Calculated properties

DFT-PBEsol run on In2AlAs2Sb in P3m1, trigonal, (0001) biaxial strain, ε = -0.8% finished: volume per atom = 28.1 Å³ per atom
DFT (LDA) run on ordered SnS0.5Se0.25Te0.25 in Pm, monoclinic finished: conduction-band effective mass = 0.28 m₀
PET-OMat-S (machine-learned potential) run on Hg2Be5S6Te in R3m, rhombohedral (remark: without LO-TO splitting) finished: maximum zone-center phonon frequency (no LO-TO splitting) = 629 1/cm
r2SCAN+D3(BJ) run on alpha-SnO in P4/nmm, -2% biaxial strain in the (001) plane finished: N(E) within ~0.2 eV of EF = 0.050 states/eV per atom, mean in-plane normal stress in the tension-positive convention = -4.033 GPa
DFT-PBE run on TiWO5 in Pmma, orthorhombic finished: ρ_calc = 6.094 g cm⁻³, mean distance to the closest neighbouring atom = 1.870 Å, a-axis length = 7.467 Å, lattice parameter b = 3.774 Å, c lattice constant = 6.028 Å, average distance from the Ti site to its 5 nearest neighbors = 1.967 Å
MACE-MPA-0 (machine-learned potential) run on ordered Ge0.25Si0.75 in P3m1, trigonal, +0.8% uniaxial strain parallel to [0001] (remark: without LO-TO splitting) finished: maximum zone-center phonon frequency (no LO-TO splitting) = 398 1/cm; vs experiment: Ge0.25Si0.75 (diamond-type random alloy, Fd-3m): highest zone-centre phonon = 502 cm⁻¹ (film, 300 K, Raman scattering)
DFT-HSE06 run on MoS2 (molybdenum disulphide), atomically thin sheet, constrained to the MoSe2 lattice finished: calculated min. direct gap = 1.654 eV
DFT (LDA) run on ordered Cd0.375Zn0.625 in Pmm2, orthorhombic, at a pressure of 6 GPa (remark: doubtful: it relaxed to a cell whose proportions differ from the given one's by over 8%) finished: calculated bandgap energy = 0.00 eV
DFT-PBEsol run on cristobalite-type boron arsenate finished: shear modulus (VRH average) = 40.68 GPa, Young's modulus (Voigt–Reuss–Hill average) = 96.77 GPa, second-order elastic constant C11 = 113.3 GPa, second-order elastic constant C12 = -11.97 GPa, second-order elastic constant C13 = 44.18 GPa
DFT-PBEsol run on MoAl in R-3m, rhombohedral finished: volume per atom = 15.3 Å³ per atom
PET-MAD-S 1.6 (machine-learned potential) run on Al6PAs2Sb3 in Pm, monoclinic finished: volume per atom = 25.6 Å³ per atom
DFT-PBE run on LaAlRu in Imma, orthorhombic, (001) biaxial strain, ε = +1.5% finished: a-axis length = 5.965 Å, lattice parameter b = 5.998 Å, c lattice constant = 6.876 Å, ρ_calc = 7.207 g cm⁻³, mean distance to the closest neighbouring atom = 2.742 Å, shortest La nearest-neighbour distance = 2.776 Å